DFT results

According to TASK, SrPbTeO6 in P312 has a harmonic mean of the directional hole effective masses of 4.813 m0.
According to rMS-RPBEl, SnCaS2 in P4/mmm has a calculated band gap of 0.00 eV.
According to DFT (r2SCAN), CuBa2Si2O7 in P-42_1m has an average volume per atom of 15.3 Å3/atom. When it is measured, the volume is 15.19 Å³/atom (diffraction).
At the SOGGA level, Tl2GeSe3 in P-1 (remark: doubtful: it includes the strain energy of another functional's geometry) shows a formation enthalpy of -0.30 eV atom⁻¹.
At the DFT (r2SCAN) level, SrCuO6I in P-31c shows a density of states N(E) averaged over approximately E_F ± 0.4 eV of 0.551 states/eV per atom and a ΔE relative to the P312 configuration of -0.214 meV atom⁻¹.
According to DFT (PBEsol), K4NaLiB2P4 in Cm has a calculated band gap of 1.76 eV.
According to optB88-vdW, CsCl-type LaAg has an average volume per atom of 27.3 Å3/atom. When it is measured, the volume is 26.58 Å³/atom (diffraction).
According to hybrid DFT (HSE06), ZnCu2Si2 in C2/m (-2% isotropic strain within the (001) plane) (remark: doubtful) has a strain energy of 6.618 meV atom⁻¹.
At the PET-OMat-S (machine-learned potential) level, SnCoCuTe4 in Imma shows a wavenumber of the lowest-lying optical phonon at the Brillouin zone centre (negative if imaginary) of 34.08 cm^-1.
At the DFT (r2SCAN) level, Mn2HfBa3O9 in P-3m1 (+3% shear deformation between [0001] and [11-20]) (remark: doubtful) shows a CBM effective mass of 0.61 m0.
According to MACE-MPA-0 (machine-learned potential), Al2Co3 in P4/mmm has a wavenumber of the lowest-lying optical phonon at the Brillouin zone centre (negative if imaginary) of 97.79 cm^-1.
According to PET-OMat-S+D3(BJ) (machine-learned potential), C4H5N3Se in P-1 (external pressure of 4.5 GPa) (remark: without LO-TO splitting) has an ω_max(Γ) of 3185 cm^-1.